C4H10F4SnS2 (P2_1/c)
functional: rVV10
effective mass of electrons: 3.02 m_e

S2Ti (Pa-3)
functional: GFN1-xTB (tight binding)
mean atomic volume: 16.5 Å^3/atom
experiment: S2Ti (C2/m): volume = 39.12 Å³/atom (diffraction)

Ru7W6 (R-3m)
functional: PBEsol
heat of formation: 0.17 eV atom⁻¹

CCo2Sc (P6_222), +1.2% strain applied along the [1-100] axis
functional: PBEsol
computed band gap: 0.00 eV

CuPt12Re3 (P4/mmm), shear strain of +1.5% between the [001] and [100] directions
functional: HSE06
computed band gap: 0.00 eV

Mg3S2Se4Zn3 (P3m1)
functional: r²SCAN
mean atomic volume: 23.3 Å^3/atom

C4H4GaI3N2 (P-1), (001) biaxial strain, ε∥ = +1.6%, ε⊥ = 0
functional: HSE06+D3(BJ)
remark: doubtful
harmonic mean of the directional hole effective masses: 2.112 m_e

CuGa4Ir3La2 (P-4m2)
functional: r²SCAN
lattice parameter along the a axis: 4.246 Å
cell length c: 10.45 Å
density: 10.55 g/cm3
mean NN distance: 2.657 Å
shortest La–neighbor distance in the first coordination shell: 3.237 Å
largest La–ligand distance in the first coordination shell: 3.368 Å

AlBa3O6Sc (I4mm)
functional: rigid-ion Morse (force field)
mean atomic volume: 15.9 Å^3/atom

BiO3Sc (Cc), under an applied pressure of 5 GPa
functional: HSEsol
computed band gap: 3.60 eV

Ba2F6Mg (I4/mmm), shear strain of +1.5% between the [001] and [100] directions
functional: HSE06
computed band gap: 9.08 eV

Ni2PdZr5 (P-4m2)
functional: PBEsol
computed band gap: 0.00 eV